Computed values

Within PBEsol, SrAl₂SnO₆ [I4̄2m, tetragonal] (under an applied pressure of 2 GPa) is found to have a mean atomic volume of 10.2 Å^3/atom.
Co₄HfZrSi₄ [P4/mmm, tetragonal] (uniaxial strain ε = +1.2% along [110]) was studied in PBEsol, where its mean atomic volume equals 13.1 Å^3/atom.
Within PBE, 2H-ScCuO₂ ((0001) plane strained biaxially by +0.8%) is found to have a mean atomic volume of 13.3 Å^3/atom. In the lab, unstrained ScCuO2 (P63/mmc) shows a volume of 12.79 Å³/atom (250 K, diffraction).
Within PBE, Cu₂AlGaO₄ [P3̄m1, trigonal] ((101̄0) plane strained biaxially by -0.8%) is found to have a mean atomic volume of 10.7 Å^3/atom.
Ti4AlSi3 [Pm] (-2.4% biaxial strain in the (010) plane) was studied in PBEsol, where its mean atomic volume equals 14.6 Å^3/atom.
coesite (SiO2) [C2/c] (+1.5% biaxial strain in the (001) plane) was studied in r²SCAN, where its mean atomic volume equals 11.7 Å^3/atom. As measured, unstrained SiO2 (C2/c) has a volume of 12.71 Å³/atom (diffraction).
Na2LiAlH6 [Fm-3m] (-1% uniaxial strain along [110]) was studied in PBEsol, where its mean atomic volume equals 9.6 Å^3/atom.
Within PBE, Cd₃Hg₃Zn₂Se₈ [Cmm2, orthorhombic] is found to have a mean atomic volume of 28.5 Å^3/atom.
Within PET-OMat-S (machine-learned potential), Sr₂BiTaO₆ [Pmm2, orthorhombic] (under an applied pressure of 8 GPa) is found to have a mean atomic volume of 15.6 Å^3/atom.
ZrAu₂ [I4/mmm, tetragonal] was studied in PET-OMat-S (machine-learned potential), where its mean atomic volume equals 19.0 Å^3/atom.
Within PBEsol, MnNiTi₂O₆ [R3, rhombohedral] (remark: not the ground state) is found to have a mean atomic volume of 10.2 Å^3/atom.
SrPd₂As₂ [P4/nmm, tetragonal] was studied in PBEsol, where its mean atomic volume equals 19.5 Å^3/atom.
Within SevenNet-0 (machine-learned potential), Mg2Mn3AlTe8 [R-3m] is found to have a mean atomic volume of 29.5 Å^3/atom.
Within PBEsol, Fe₂CoMnNi₄ [Pmmm, orthorhombic] is found to have a mean atomic volume of 10.9 Å^3/atom.
Within optB88-vdW, NaNb₄O₅F [P4/mmm, tetragonal] is found to have a mean atomic volume of 13.1 Å^3/atom.
Within PBEsol, YAl₂Si₂ [P3̄m1, trigonal] is found to have a mean atomic volume of 19.6 Å^3/atom. In the lab, YAl2Si2 (P-3m1) shows a volume of 20.06 Å³/atom (diffraction).
MoSiC₂ [P6₃mc, hexagonal] ((0001) plane strained biaxially by +2%) was studied in SevenNet-l3i5 (machine-learned potential), where its mean atomic volume equals 11.8 Å^3/atom.
Within PBE, NaLiB₂O₄ [I4̄, tetragonal] (uniaxial strain ε = -1.2% along [110]) is found to have a mean atomic volume of 8.1 Å^3/atom.
Be₂TaScSi₂ [P3̄m1, trigonal] (under an applied pressure of 4 GPa) was studied in PBEsol, where its mean atomic volume equals 13.1 Å^3/atom.
Within MACE-MPA-0 (machine-learned potential), Na₂AgAl₃O₆ [C2/m, monoclinic] (C2/m ordering, 67% unlike pairs) is found to have a mean atomic volume of 10.3 Å^3/atom.
NaBiZr2O6 [R3] was studied in MACE-MPA-0 (machine-learned potential), where its mean atomic volume equals 14.2 Å^3/atom.
Within PET-OMat-S (machine-learned potential), vanadium nitride [P6₃/mmc, hexagonal] is found to have a mean atomic volume of 8.7 Å^3/atom. Experiment gives VN (Fm-3m) a volume of 8.77 Å³/atom (diffraction).
Within LDA, Ga3Sb2P5 [R3m] is found to have a mean atomic volume of 21.1 Å^3/atom.
Within rSCAN, Pb₂ZrSnSe₆ [Cm, monoclinic] is found to have a mean atomic volume of 34.1 Å^3/atom.